Relaxed structures from a DFT study of Li on Ti's site in PbTiO3 (P4mm)

They can include metastable forms and reference structures, such as a clean host or a free molecule. Learned potentials proposed many of the starting structures, and made any amorphous part.

A periodic cell (LiO36Pb12Ti11, charge -3), relaxed in r2SCAN with forces of up to 0.11 eV/Å left:
60
Lattice="7.6846 -3.8423 4.4826 3.8423 7.6846 -4.4826 -3.8423 7.6846 4.4826" pbc="T T T"
Pb 3.914 7.754 -4.295
O 3.827 5.728 -2.808
Ti 5.781 5.75 -2.339
O 1.924 1.922 -0.69
O 1.896 5.749 -0.633
O 5.78 5.78 -0.566
O 1.945 9.609 -0.578
Pb 3.936 11.435 0.048
Pb 7.702 3.848 0.08
Pb 0.017 7.66 0.08
Pb 3.953 7.78 0.05
Pb 7.597 7.772 0.056
Pb 0.004 11.569 0.062
Pb 0.088 3.76 0.201
Pb 3.755 3.767 0.209
O 7.687 1.904 1.624
O 7.676 5.767 1.645
O 1.919 7.701 1.634
O -0.012 9.605 1.617
O 1.911 11.513 1.639
O 1.91 -0.111 1.691
O 5.788 -0.003 1.684
O -0.106 1.912 1.684
O 3.944 1.921 1.703
O 5.8 3.842 1.696
O 9.564 3.827 1.677
O 1.92 3.954 1.699
O 0.004 5.801 1.683
O 3.866 5.789 1.705
O 5.778 7.66 1.717
O 3.814 9.605 1.709
Ti 5.771 9.614 2.044
Ti 9.601 1.912 2.097
Ti 5.775 5.747 2.134
Ti 9.602 5.783 2.129
Ti 1.894 9.611 2.095
Ti 5.76 1.916 2.154
Ti 1.943 5.78 2.15
Li 1.908 1.896 2.332
O 5.745 9.586 3.837
O 5.766 -1.922 3.884
O 5.755 1.93 3.926
O -1.914 5.771 3.878
O 1.934 5.754 3.922
O 5.799 5.77 3.896
O 1.917 9.606 3.855
O 1.921 1.925 4.294
Pb 3.717 3.718 4.503
Pb 3.829 7.706 4.539
Pb -0.095 7.759 4.683
O 5.764 3.84 6.116
O 3.834 5.759 6.116
O 5.748 7.678 6.09
O 5.741 0.02 6.185
O 3.871 1.932 6.197
O 1.924 3.869 6.198
O 0.015 5.734 6.187
Ti 5.734 5.741 6.511
Ti 5.786 1.925 6.604
Ti 1.922 5.782 6.609

A periodic cell (LiO36Pb12Ti11, charge -1), relaxed in r2SCAN with forces of up to 0.20 eV/Å left:
60
Lattice="7.6846 -3.8423 4.4826 3.8423 7.6846 -4.4826 -3.8423 7.6846 4.4826" pbc="T T T"
Pb 3.887 7.776 -4.289
O 3.844 5.794 -2.796
Ti 5.821 5.858 -2.451
O 1.973 1.99 -0.713
O 6.058 6.077 -0.668
O 1.894 5.746 -0.631
O 1.888 9.594 -0.547
Pb 4.032 7.707 0.037
Pb 3.848 11.553 0.049
Pb 3.726 3.764 0.135
Pb 7.618 3.837 0.094
Pb 0.064 7.664 0.118
Pb 0.01 11.568 0.099
Pb 0.094 3.758 0.185
Pb 7.648 7.678 0.286
O 1.938 -0.067 1.475
O 3.969 1.93 1.506
O 5.755 -0.005 1.558
O 1.968 3.92 1.649
O 7.636 5.828 1.638
O 1.903 7.676 1.628
O 0.01 9.603 1.61
O 3.877 9.573 1.588
O 1.964 11.547 1.617
O -0.137 1.933 1.68
O 7.65 1.883 1.684
O 9.507 3.856 1.669
O -0.016 5.728 1.683
O 3.895 5.805 1.683
O 5.813 3.841 1.809
O 5.791 7.659 1.825
Ti 1.946 9.605 2.027
Ti 5.698 1.868 2.142
Ti 9.57 1.914 2.101
Ti 1.96 5.745 2.129
Li 2.021 1.865 2.195
Ti 5.729 5.72 2.249
Ti 9.595 5.737 2.167
Ti 5.758 9.624 2.158
O 5.404 -1.624 3.816
O 2.013 9.615 3.781
O 5.454 1.659 3.917
O -1.865 5.692 3.901
O 1.97 5.731 3.893
O 5.668 9.646 3.92
O 5.744 5.735 4.007
O 2.368 1.478 4.152
Pb 3.744 3.681 4.544
Pb 3.81 7.718 4.522
Pb -0.063 7.81 4.49
O 0.016 5.746 5.975
O 5.628 0.005 6.134
O 5.762 7.7 6.1
O 1.895 3.849 6.177
O 5.758 3.82 6.15
O 3.801 5.77 6.228
O 3.849 1.943 6.319
Ti 1.869 5.83 6.545
Ti 5.723 5.771 6.492
Ti 5.783 1.939 6.631

A periodic cell (LiO36Pb12Ti11, charge -2, atomic moments summing to 0.9 μB), relaxed in r2SCAN with forces of up to 0.16 eV/Å left:
60
Lattice="7.6846 -3.8423 4.4826 3.8423 7.6846 -4.4826 -3.8423 7.6846 4.4826" pbc="T T T"
Pb 3.897 7.777 -4.299
O 3.828 5.742 -2.825
Ti 5.775 5.796 -2.388
O 1.94 1.951 -0.705
O 1.9 5.744 -0.644
O 5.839 5.868 -0.609
O 1.911 9.611 -0.585
Pb 3.937 7.724 0.033
Pb 7.669 3.85 0.068
Pb 0.021 7.652 0.082
Pb -0.004 11.562 0.058
Pb 3.846 11.554 0.066
Pb 0.095 3.751 0.191
Pb 3.756 3.761 0.188
Pb 7.6 7.748 0.17
O 1.922 -0.092 1.607
O 3.951 1.921 1.634
O 7.673 1.899 1.635
O 7.659 5.794 1.624
O 1.911 7.691 1.616
O 0 9.611 1.602
O 3.844 9.593 1.628
O 1.935 11.524 1.601
O 5.78 -0.01 1.657
O -0.111 1.92 1.67
O 5.801 3.847 1.718
O 9.545 3.838 1.664
O 1.942 3.94 1.672
O 0 5.771 1.67
O 3.871 5.794 1.691
O 5.771 7.664 1.77
Ti 9.588 1.912 2.088
Ti 1.943 5.762 2.137
Ti 9.604 5.765 2.124
Ti 1.915 9.602 2.055
Ti 5.759 9.619 2.097
Li 1.963 1.883 2.237
Ti 5.743 1.904 2.153
Ti 5.753 5.742 2.17
O 1.956 9.603 3.811
O 5.691 -1.89 3.853
O 5.68 1.877 3.93
O -1.861 5.72 3.88
O 5.781 5.738 3.929
O 1.936 5.754 3.907
O 5.705 9.627 3.872
O 2.096 1.738 4.232
Pb 3.765 3.743 4.515
Pb 3.812 7.712 4.531
Pb -0.082 7.786 4.626
O 5.703 0.017 6.146
O 1.912 3.846 6.139
O 5.775 3.834 6.133
O 0.014 5.725 6.101
O 3.83 5.749 6.135
O 5.746 7.686 6.081
O 3.862 1.942 6.251
Ti 5.742 5.756 6.499
Ti 5.785 1.931 6.604
Ti 1.92 5.783 6.577

A periodic cell (LiO69Pb23Ti22, charge -3), relaxed in r2SCAN:
115
Lattice="-11.5269 3.8423 0 0 -11.5269 4.4826 -3.8423 7.6846 8.9651" pbc="T T T"
Pb -11.44 3.925 0.229
O -9.599 -0.021 1.649
O -3.847 -1.95 1.664
O -5.746 -0.018 1.664
O -1.952 -0.025 1.714
O -11.535 1.872 1.718
O -7.665 1.876 1.71
O -3.847 1.899 1.657
O -9.602 3.731 1.716
Ti -9.605 -1.921 2.114
Ti -5.764 -1.927 2.127
Ti -1.92 -1.931 2.141
Ti -5.752 1.916 2.137
Ti -9.595 1.916 2.165
Ti -1.918 1.916 2.165
O -9.605 -5.76 3.824
O -5.744 -5.762 3.87
O -1.936 -5.755 3.887
O -9.603 -1.899 3.866
O -5.754 -1.915 3.88
O -1.941 -1.946 3.896
O -9.597 1.922 3.939
O -5.736 1.897 3.894
O -1.911 1.918 3.941
O -9.598 5.77 4.313
Pb -7.781 3.949 4.533
Pb -11.409 3.954 4.528
Pb -3.841 -7.69 4.598
Pb -3.861 -3.842 4.59
Pb -11.533 -0.003 4.593
Pb -7.679 -0.004 4.585
Pb -3.821 0 4.582
Pb -3.839 3.85 4.588
Pb -7.77 -7.599 4.714
Pb -11.444 -3.933 4.711
Pb -7.773 -3.929 4.71
O -3.835 -5.747 6.141
O -9.605 0.002 6.135
O -5.745 0.009 6.144
O -3.848 1.925 6.146
O -5.725 -7.695 6.205
O -1.958 -7.676 6.199
O -11.631 -5.77 6.194
O -7.579 -5.761 6.197
O -5.73 -3.821 6.198
O -1.937 -3.829 6.153
O -9.607 -3.738 6.19
O -11.543 -1.883 6.192
O -7.669 -1.88 6.194
O -3.835 -1.902 6.153
O -11.525 1.912 6.165
O -7.683 1.911 6.157
O -13.451 3.849 6.164
O -9.601 3.81 6.205
O -5.75 3.851 6.162
O -11.554 5.765 6.21
O -7.646 5.767 6.215
O -13.453 7.684 6.155
Ti -9.599 5.767 6.53
Ti -5.766 -5.76 6.648
Ti -1.928 -5.757 6.619
Ti -9.605 -1.926 6.642
Ti -5.758 -1.91 6.62
Ti -1.905 -1.903 6.601
Ti -9.604 1.905 6.605
Ti -5.778 1.94 6.589
Ti -13.459 5.769 6.607
Ti -5.738 5.771 6.626
Li -9.608 -5.778 6.815
O -5.768 1.921 8.349
O -9.604 5.751 8.33
O -5.768 -5.757 8.424
O -13.471 -1.899 8.376
O -9.605 -1.928 8.417
O -5.743 -1.891 8.377
O -13.445 1.928 8.364
O -9.602 1.897 8.369
O -5.748 5.747 8.386
O -13.466 5.767 8.37
O -13.439 9.576 8.351
Pb -7.804 -3.96 9.005
Pb -11.417 -3.948 9.012
Pb -11.503 3.866 9.029
Pb -7.691 3.854 9.039
Pb -11.505 7.694 9.049
Pb -3.869 -3.846 9.065
Pb -11.525 -0.025 9.059
Pb -7.681 -0.022 9.065
Pb -3.854 0.009 9.054
Pb -3.839 3.864 9.067
Pb -7.674 7.67 9.053
O -3.827 -5.76 10.631
O -5.751 -3.843 10.649
O -11.518 -1.909 10.642
O -7.688 -1.904 10.649
O -3.845 -1.91 10.613
O -13.448 0.001 10.613
O -9.605 0.01 10.632
O -5.765 0.002 10.628
O -11.523 1.924 10.608
O -7.687 1.917 10.627
O -3.848 1.922 10.634
O -13.444 3.848 10.602
O -9.606 3.838 10.615
O -5.777 3.827 10.632
O -11.521 5.76 10.62
O -9.603 -3.808 10.699
Ti -13.447 1.924 11.034
Ti -13.425 -1.932 11.08
Ti -9.605 -1.903 11.113
Ti -5.779 -1.937 11.083
Ti -9.607 1.923 11.084
Ti -5.766 1.916 11.099
O -5.787 -1.929 12.836
O -9.595 -1.914 12.871

A periodic cell (LiO36Pb12Ti11, charge -1), relaxed in HSE06 with forces of up to 0.17 eV/Å left:
60
Lattice="7.6846 -3.8423 4.4826 3.8423 7.6846 -4.4826 -3.8423 7.6846 4.4826" pbc="T T T"
Pb 3.893 7.767 -4.267
O 3.837 5.795 -2.793
Ti 5.821 5.852 -2.432
O 1.963 1.977 -0.726
O 1.894 5.763 -0.664
O 6.043 6.055 -0.693
O 1.879 9.596 -0.586
Pb 7.61 3.835 0.121
Pb 0.054 7.675 0.144
Pb 4.04 7.705 0.077
Pb 0.007 11.566 0.14
Pb 3.844 11.565 0.085
Pb 0.091 3.768 0.21
Pb 3.742 3.771 0.162
Pb 7.644 7.677 0.342
O 1.941 -0.093 1.463
O 4.001 1.932 1.484
O 5.758 -0.01 1.562
O 1.973 3.944 1.628
O 7.627 5.841 1.61
O 1.904 7.678 1.612
O 0.007 9.605 1.614
O 3.884 9.572 1.578
O 1.964 11.543 1.608
O -0.165 1.942 1.671
O 7.649 1.882 1.677
O 9.492 3.859 1.673
O -0.025 5.725 1.681
O 3.894 5.813 1.686
O 5.814 3.851 1.801
O 5.793 7.664 1.83
Ti 1.946 9.605 2.026
Ti 9.568 1.916 2.11
Ti 1.954 5.754 2.127
Li 2.069 1.833 2.191
Ti 5.706 1.869 2.156
Ti 5.716 5.724 2.248
Ti 9.588 5.728 2.165
Ti 5.758 9.628 2.177
O 2.018 9.61 3.737
O 5.388 -1.611 3.793
O 5.477 1.686 3.889
O -1.871 5.694 3.86
O 1.97 5.734 3.852
O 5.665 9.649 3.896
O 5.736 5.73 3.97
O 2.444 1.405 4.107
Pb -0.05 7.799 4.512
Pb 3.758 3.684 4.596
Pb 3.808 7.71 4.566
O 0.016 5.741 5.98
O 5.597 0.008 6.106
O 5.76 7.698 6.111
O 1.892 3.846 6.172
O 5.755 3.826 6.154
O 3.799 5.769 6.233
O 3.844 1.952 6.322
Ti 5.718 5.775 6.519
Ti 5.775 1.95 6.63
Ti 1.861 5.838 6.569

A periodic cell (LiO36Pb12Ti11, charge -2, net moment 1 μB), relaxed in HSE06:
60
Lattice="7.6846 -3.8423 4.4826 3.8423 7.6846 -4.4826 -3.8423 7.6846 4.4826" pbc="T T T"
Pb 3.901 7.769 -4.265
O 3.824 5.736 -2.822
Ti 5.769 5.782 -2.372
O 1.937 1.941 -0.716
O 1.907 5.77 -0.676
O 5.815 5.833 -0.638
O 1.905 9.609 -0.622
Pb 7.663 3.857 0.106
Pb 0.02 7.66 0.11
Pb 3.925 7.709 0.083
Pb -0.006 11.553 0.096
Pb 3.841 11.56 0.101
Pb 0.083 3.767 0.221
Pb 3.764 3.769 0.218
Pb 7.602 7.75 0.2
O 1.926 -0.123 1.6
O 3.982 1.923 1.616
O 7.676 1.899 1.632
O 7.653 5.81 1.609
O 1.915 7.691 1.613
O 0 9.611 1.613
O 3.847 9.593 1.619
O 1.939 11.518 1.588
O 5.786 -0.014 1.666
O -0.135 1.923 1.657
O 9.537 3.84 1.666
O 5.808 3.855 1.72
O 1.94 3.963 1.655
O -0.004 5.777 1.674
O 3.87 5.802 1.699
O 5.769 7.67 1.76
Ti 9.588 1.917 2.094
Ti 1.937 5.764 2.146
Ti 9.596 5.765 2.126
Ti 1.921 9.602 2.057
Ti 5.756 9.62 2.11
Li 1.971 1.88 2.206
Ti 5.753 1.909 2.163
Ti 5.75 5.747 2.168
O 5.69 -1.897 3.819
O -1.869 5.707 3.84
O 1.966 9.606 3.772
O 5.702 9.627 3.838
O 5.704 1.903 3.897
O 5.776 5.74 3.893
O 1.939 5.754 3.876
O 2.109 1.736 4.172
Pb 3.787 3.764 4.562
Pb 3.81 7.703 4.574
Pb -0.07 7.771 4.659
O 5.688 0.018 6.126
O 1.918 3.838 6.129
O 5.771 3.836 6.136
O 0.011 5.709 6.103
O 3.834 5.745 6.141
O 5.746 7.684 6.091
O 3.855 1.947 6.242
Ti 5.746 5.758 6.528
Ti 5.78 1.928 6.604
Ti 1.917 5.778 6.587

A periodic cell (LiO36Pb12Ti11, charge -3), relaxed in HSE06:
60
Lattice="7.6846 -3.8423 4.4826 3.8423 7.6846 -4.4826 -3.8423 7.6846 4.4826" pbc="T T T"
Pb 3.919 7.759 -4.253
O 3.825 5.724 -2.815
Ti 5.784 5.74 -2.341
O 1.917 1.92 -0.711
O 1.901 5.756 -0.667
O 5.781 5.77 -0.606
O 1.936 9.609 -0.614
Pb 7.698 3.851 0.116
Pb 0.012 7.661 0.122
Pb 3.966 7.791 0.065
Pb 7.59 7.781 0.074
Pb 3.948 11.43 0.063
Pb 0.005 11.564 0.099
Pb 0.082 3.76 0.244
Pb 3.756 3.768 0.249
O 7.692 1.903 1.616
O 7.67 5.763 1.644
O 1.914 7.707 1.633
O -0.013 9.606 1.62
O 1.908 11.508 1.634
O 1.913 -0.128 1.683
O 5.791 -0.005 1.688
O -0.124 1.914 1.677
O 3.962 1.921 1.696
O 5.802 3.844 1.7
O 9.565 3.826 1.671
O 1.92 3.974 1.686
O 0.001 5.802 1.685
O 3.868 5.786 1.709
O 5.777 7.661 1.699
O 3.812 9.605 1.69
Ti 5.769 9.614 2.047
Ti 9.603 1.912 2.105
Ti 5.773 5.751 2.144
Ti 9.592 5.786 2.13
Ti 1.897 9.612 2.106
Ti 5.769 1.915 2.158
Ti 1.943 5.791 2.151
Li 1.91 1.9 2.345
O -1.911 5.765 3.848
O 1.919 9.606 3.825
O 5.744 9.587 3.797
O 5.762 -1.919 3.853
O 5.76 1.926 3.892
O 1.936 5.759 3.885
O 5.794 5.766 3.866
O 1.923 1.926 4.287
Pb 3.707 3.707 4.521
Pb 3.829 7.695 4.578
Pb -0.094 7.757 4.727
O 5.768 3.841 6.123
O 3.836 5.761 6.123
O 5.748 7.678 6.087
O 5.745 0.024 6.189
O 3.868 1.932 6.182
O 1.925 3.868 6.179
O 0.019 5.737 6.187
Ti 5.734 5.74 6.529
Ti 5.781 1.929 6.614
Ti 1.926 5.777 6.619

A periodic cell (LiO36Pb12Ti11, charge -2, net moment 1 μB), relaxed in HSE06 with forces of up to 0.15 eV/Å left:
60
Lattice="7.6846 -3.8423 4.4826 3.8423 7.6846 -4.4826 -3.8423 7.6846 4.4826" pbc="T T T"
Pb 3.921 7.765 -4.253
O 3.83 5.724 -2.807
Ti 5.759 5.767 -2.345
O 1.932 1.931 -0.695
O 1.903 5.771 -0.663
O 5.796 5.78 -0.613
O 1.927 9.613 -0.617
Pb 7.669 3.842 0.12
Pb 0.014 7.656 0.121
Pb 3.89 7.709 0.112
Pb 3.845 11.542 0.142
Pb 0 11.551 0.099
Pb 0.094 3.76 0.228
Pb 3.756 3.763 0.249
Pb 7.669 7.692 0.167
O 7.683 1.9 1.637
O 7.665 5.799 1.622
O 1.914 7.695 1.637
O -0.004 9.614 1.632
O 1.941 11.511 1.604
O 1.919 -0.12 1.657
O 5.78 -0.011 1.685
O -0.12 1.918 1.663
O 3.964 1.927 1.673
O 9.557 3.834 1.677
O 5.81 3.855 1.719
O 1.926 3.963 1.679
O -0.005 5.787 1.681
O 3.863 5.797 1.715
O 5.769 7.677 1.716
O 3.835 9.594 1.675
Ti 9.592 1.913 2.109
Ti 9.609 5.759 2.132
Ti 1.911 9.597 2.094
Ti 5.763 9.612 2.121
Li 1.923 1.904 2.217
Ti 5.756 1.917 2.172
Ti 1.928 5.763 2.164
Ti 5.756 5.756 2.158
O 5.696 -1.885 3.842
O -1.879 5.703 3.837
O 1.943 9.613 3.809
O 5.744 1.923 3.906
O 1.925 5.748 3.896
O 5.789 5.764 3.879
O 5.735 9.593 3.85
O 1.962 1.89 4.185
Pb 3.782 3.781 4.575
Pb 3.814 7.699 4.594
Pb -0.085 7.777 4.707
O 5.708 0.015 6.133
O 5.77 3.84 6.14
O 0.01 5.707 6.129
O 3.834 5.754 6.147
O 5.748 7.679 6.108
O 3.849 1.941 6.2
O 1.923 3.846 6.178
Ti 5.777 1.925 6.603
Ti 1.922 5.777 6.608
Ti 5.75 5.754 6.551

A periodic cell (LiO36Pb12Ti11, charge -1), relaxed in DD-RSH-CAM with forces of up to 0.16 eV/Å left:
60
Lattice="7.6846 -3.8423 4.4826 3.8423 7.6846 -4.4826 -3.8423 7.6846 4.4826" pbc="T T T"
Pb 3.917 7.785 -4.259
O 3.828 5.792 -2.813
Ti 5.804 5.818 -2.43
O 1.968 1.963 -0.73
O 1.892 5.781 -0.692
O 5.973 5.981 -0.709
O 1.858 9.599 -0.601
Pb 7.601 3.825 0.12
Pb 0.048 7.681 0.129
Pb 4.037 7.69 0.1
Pb 0.004 11.553 0.134
Pb 3.85 11.586 0.092
Pb 0.11 3.766 0.231
Pb 3.737 3.759 0.187
Pb 7.655 7.646 0.369
O 1.942 -0.118 1.473
O 4.025 1.929 1.496
O 5.759 -0.012 1.6
O 1.97 3.98 1.612
O 7.612 5.848 1.596
O 1.904 7.682 1.589
O 0.002 9.609 1.606
O 3.891 9.575 1.581
O 1.957 11.537 1.586
O -0.213 1.947 1.659
O 7.644 1.887 1.661
O 9.478 3.86 1.685
O -0.032 5.735 1.677
O 3.889 5.83 1.693
O 5.817 3.865 1.778
O 5.802 7.668 1.833
Ti 1.948 9.6 2.003
Ti 9.574 1.923 2.093
Ti 1.935 5.776 2.121
Li 2.211 1.731 2.218
Ti 5.74 1.894 2.173
Ti 5.701 5.73 2.238
Ti 9.565 5.714 2.155
Ti 5.757 9.634 2.198
O 2.022 9.6 3.703
O 5.348 -1.591 3.802
O -1.856 5.683 3.835
O 1.941 5.761 3.836
O 5.565 1.785 3.89
O 5.654 9.648 3.903
O 5.727 5.724 3.953
O 2.516 1.313 4.08
Pb -0.043 7.804 4.535
Pb 3.791 7.699 4.587
Pb 3.788 3.732 4.662
O 0.016 5.734 6.002
O 5.572 0.023 6.085
O 5.752 7.692 6.117
O 5.746 3.834 6.152
O 1.884 3.85 6.198
O 3.794 5.762 6.225
O 3.832 1.971 6.321
Ti 5.722 5.783 6.526
Ti 5.769 1.957 6.618
Ti 1.841 5.849 6.592

A periodic cell (LiO36Pb12Ti11, charge -3), relaxed in DD-RSH-CAM with forces of up to 0.16 eV/Å left:
60
Lattice="7.6846 -3.8423 4.4826 3.8423 7.6846 -4.4826 -3.8423 7.6846 4.4826" pbc="T T T"
Pb 3.922 7.762 -4.237
O 3.826 5.723 -2.814
Ti 5.786 5.727 -2.342
O 1.915 1.919 -0.728
O 1.9 5.759 -0.684
O 5.786 5.767 -0.621
O 1.929 9.609 -0.628
Pb 7.698 3.853 0.131
Pb 0.008 7.66 0.139
Pb 3.967 7.792 0.078
Pb 7.591 7.782 0.089
Pb 3.949 11.432 0.076
Pb 0.004 11.565 0.114
Pb 0.083 3.759 0.261
Pb 3.755 3.766 0.268
O 7.697 1.904 1.614
O 7.665 5.762 1.645
O 1.911 7.711 1.633
O -0.013 9.606 1.621
O 1.907 11.504 1.633
O 1.914 -0.147 1.679
O 5.794 -0.005 1.694
O -0.143 1.915 1.674
O 3.983 1.921 1.692
O 5.804 3.845 1.705
O 9.564 3.826 1.672
O 1.921 3.994 1.682
O 0 5.805 1.689
O 3.868 5.786 1.713
O 5.776 7.659 1.69
O 3.811 9.605 1.678
Ti 5.767 9.613 2.037
Ti 9.605 1.912 2.102
Ti 5.77 5.752 2.143
Ti 9.579 5.787 2.13
Ti 1.898 9.611 2.102
Ti 5.782 1.915 2.16
Ti 1.943 5.803 2.151
Li 1.91 1.899 2.367
O 5.759 -1.923 3.836
O -1.916 5.763 3.83
O 1.925 9.606 3.807
O 5.74 9.583 3.772
O 5.762 1.929 3.88
O 1.94 5.761 3.871
O 5.794 5.769 3.853
O 1.924 1.926 4.307
Pb 3.706 3.705 4.537
Pb 3.827 7.691 4.596
Pb -0.094 7.759 4.744
O 5.77 3.842 6.125
O 3.837 5.763 6.126
O 5.749 7.679 6.087
O 5.745 0.024 6.192
O 3.868 1.931 6.173
O 1.925 3.868 6.169
O 0.02 5.738 6.188
Ti 5.734 5.74 6.526
Ti 5.778 1.93 6.611
Ti 1.927 5.775 6.616

A periodic cell (LiO36Pb12Ti11, charge -1), relaxed in HSE06 with forces of up to 0.12 eV/Å left:
60
Lattice="7.6846 -3.8423 4.4826 3.8423 7.6846 -4.4826 -3.8423 7.6846 4.4826" pbc="T T T"
Pb 3.911 7.786 -4.281
O 3.829 5.793 -2.811
Ti 5.803 5.832 -2.435
O 1.963 1.969 -0.717
O 1.895 5.775 -0.678
O 5.979 5.991 -0.696
O 1.877 9.598 -0.585
Pb 7.602 3.834 0.106
Pb 0.047 7.673 0.124
Pb 4.034 7.698 0.077
Pb 0.009 11.555 0.124
Pb 3.851 11.572 0.078
Pb 0.106 3.766 0.212
Pb 3.742 3.765 0.167
Pb 7.644 7.656 0.361
O 1.938 -0.095 1.47
O 4.004 1.928 1.494
O 5.757 -0.012 1.584
O 1.97 3.958 1.622
O 7.62 5.842 1.612
O 1.904 7.677 1.6
O 0.001 9.609 1.611
O 3.887 9.573 1.574
O 1.958 11.541 1.595
O -0.183 1.946 1.663
O 7.643 1.887 1.665
O 9.486 3.86 1.678
O -0.026 5.731 1.677
O 3.89 5.823 1.684
O 5.811 3.859 1.777
O 5.798 7.667 1.844
Ti 1.947 9.599 2.009
Ti 9.573 1.921 2.096
Ti 1.942 5.76 2.123
Li 2.199 1.739 2.214
Ti 5.726 1.892 2.166
Ti 5.703 5.726 2.246
Ti 9.584 5.717 2.161
Ti 5.754 9.636 2.199
O 2.02 9.608 3.723
O 5.356 -1.593 3.809
O 5.555 1.773 3.899
O -1.862 5.69 3.852
O 1.953 5.747 3.852
O 5.657 9.649 3.915
O 5.723 5.718 3.97
O 2.479 1.347 4.079
Pb -0.042 7.799 4.513
Pb 3.777 3.726 4.634
Pb 3.797 7.702 4.573
O 0.014 5.74 5.989
O 5.587 0.02 6.099
O 5.75 3.832 6.15
O 5.753 7.693 6.114
O 1.879 3.851 6.194
O 3.794 5.758 6.229
O 3.833 1.967 6.333
Ti 5.723 5.781 6.527
Ti 5.773 1.956 6.625
Ti 1.843 5.846 6.584

A periodic cell (LiO36Pb12Ti11, charge -1), relaxed in DD-RSH-CAM with forces of up to 0.13 eV/Å left:
60
Lattice="7.6846 -3.8423 4.4826 3.8423 7.6846 -4.4826 -3.8423 7.6846 4.4826" pbc="T T T"
Pb 3.917 7.785 -4.25
O 3.827 5.787 -2.814
Ti 5.8 5.815 -2.43
O 1.968 1.966 -0.731
O 1.889 5.785 -0.695
O 5.964 5.972 -0.709
O 1.861 9.598 -0.601
Pb 7.596 3.825 0.113
Pb 0.043 7.677 0.128
Pb 4.036 7.684 0.099
Pb 0.001 11.552 0.135
Pb 3.854 11.587 0.091
Pb 0.109 3.769 0.23
Pb 3.74 3.763 0.182
Pb 7.652 7.648 0.372
O 1.944 -0.117 1.469
O 4.023 1.93 1.492
O 5.76 -0.011 1.603
O -0.22 1.947 1.643
O 1.968 3.989 1.604
O 7.613 5.846 1.605
O 1.906 7.684 1.59
O 0.002 9.606 1.607
O 3.891 9.572 1.577
O 1.96 11.539 1.583
O 7.643 1.891 1.656
O 9.473 3.857 1.679
O -0.031 5.742 1.679
O 3.888 5.832 1.697
O 5.815 3.865 1.777
O 5.801 7.665 1.833
Ti 1.951 9.601 2.002
Ti 9.576 1.924 2.091
Ti 1.934 5.779 2.123
Li 2.256 1.698 2.236
Ti 5.742 1.898 2.175
Ti 5.699 5.729 2.24
Ti 9.563 5.713 2.155
Ti 5.753 9.636 2.195
O 2.022 9.601 3.701
O 5.34 -1.588 3.804
O -1.857 5.681 3.829
O 1.938 5.762 3.839
O 5.578 1.804 3.892
O 5.653 9.644 3.899
O 5.728 5.721 3.955
O 2.518 1.306 4.08
Pb -0.039 7.8 4.536
Pb 3.789 7.694 4.591
Pb 3.789 3.741 4.669
O 0.014 5.734 5.999
O 5.572 0.024 6.088
O 5.748 7.693 6.117
O 5.738 3.838 6.155
O 1.884 3.853 6.206
O 3.791 5.761 6.23
O 3.831 1.97 6.324
Ti 5.725 5.788 6.523
Ti 5.77 1.955 6.613
Ti 1.835 5.852 6.594

A periodic cell (LiO36Pb12Ti11, charge -2, net moment 1 μB), relaxed in DD-RSH-CAM with forces of up to 0.11 eV/Å left:
60
Lattice="7.6846 -3.8423 4.4826 3.8423 7.6846 -4.4826 -3.8423 7.6846 4.4826" pbc="T T T"
Pb 3.905 7.768 -4.263
O 3.818 5.728 -2.824
Ti 5.752 5.762 -2.365
O 1.941 1.932 -0.71
O 1.908 5.789 -0.689
O 5.788 5.78 -0.648
O 1.899 9.603 -0.625
Pb 7.672 3.845 0.11
Pb 0.01 7.655 0.12
Pb 3.892 7.688 0.12
Pb -0.012 11.543 0.104
Pb 3.831 11.571 0.129
Pb 0.086 3.767 0.235
Pb 3.767 3.77 0.235
Pb 7.68 7.692 0.173
O 1.924 -0.138 1.616
O -0.154 1.916 1.632
O 3.996 1.923 1.629
O 7.679 1.898 1.626
O 1.934 3.991 1.639
O 7.668 5.791 1.617
O 1.92 7.692 1.614
O -0.005 9.611 1.619
O 3.839 9.593 1.633
O 1.933 11.516 1.582
O 5.787 -0.018 1.689
O 9.544 3.828 1.666
O 5.812 3.86 1.711
O -0.009 5.787 1.683
O 3.871 5.809 1.705
O 5.781 7.672 1.704
Ti 9.592 1.917 2.095
Ti 5.762 5.757 2.147
Ti 9.593 5.753 2.136
Ti 1.921 9.6 2.057
Ti 5.761 9.616 2.082
Li 1.964 1.889 2.199
Ti 5.774 1.92 2.166
Ti 1.927 5.776 2.153
O 5.697 -1.914 3.809
O -1.876 5.695 3.822
O 1.966 9.603 3.757
O 5.715 9.602 3.802
O 5.75 1.932 3.887
O 1.932 5.763 3.873
O 5.786 5.757 3.862
O 1.974 1.873 4.168
Pb 3.809 3.805 4.604
Pb 3.809 7.701 4.595
Pb -0.073 7.772 4.695
O 5.713 0.014 6.141
O 1.929 3.846 6.142
O 5.761 3.844 6.133
O 0.011 5.702 6.12
O 3.842 5.745 6.131
O 5.744 7.678 6.101
O 3.857 1.938 6.189
Ti 5.755 5.761 6.547
Ti 5.772 1.922 6.598
Ti 1.921 5.77 6.59
